Q: What does GGA-PBEsol give for ordered CdS₀.₆Se₀.₄ (I4̄m2, No. 119) (uniaxially strained by -2% along [001])?
A: The energy relative to the unstrained structure is 0.820 meV/atom and the applied uniaxial stress (σ > 0 for tension) is -0.491 GPa.

Q: What does PBEsol+SOC give for Sr₄PtAu (P4/mmm, No. 123)?
A: The computed energy band gap is 0.00 eV.

Task: estimate the DFT-LDA result for CsLi₂TeI (I4mm, No. 107).
Answer: formation energy from the elements -1.33 eV/atom

Task: estimate the PBEsol+D3 result for LiCu₃O₂ (P2, No. 3).
Answer: directionally averaged hole effective mass (harmonic mean) 0.600 m0

Task: estimate the CHGNet 0.3.0 (machine-learned potential) result for SnNb2O6 (C2/c) (-4.5% biaxial strain in the (001) plane).
Answer: atomic volume 13.2 Å³ per atom
When unstrained SnNb2O6 (C2/c) is measured, the volume is 12.87 Å³/atom (diffraction).

Task: estimate the r²SCAN result for zinc-blende ZnSe (F-43m) (+1.5% uniaxial strain along [110]).
Answer: energy relative to the unstrained structure 1.210 meV/atom and applied uniaxial stress (σ > 0 for tension) 1.185 GPa

Task: estimate the HSE result for LaPdPb2Si (I4mm).
Answer: atomic volume 24.5 Å³ per atom

Task: estimate the PET-OMat-S (machine-learned potential) result for ordered Ta₀.₅Nb₂.₅Si₂ (P4/m, No. 83).
Answer: shear modulus (VRH average) 101.5 GPa, polycrystalline Young's modulus (Hill) 258.8 GPa, highest Γ-point phonon frequency of the simulation cell 443.6 cm⁻¹, mixing energy relative to Nb₃Si₂ and Ta₃Si₂ in the P4/mbm structure -11.11 meV/atom, Poisson's ratio (Voigt–Reuss–Hill average) 0.275 and aggregate compressional wave velocity VP 6.460 km s⁻¹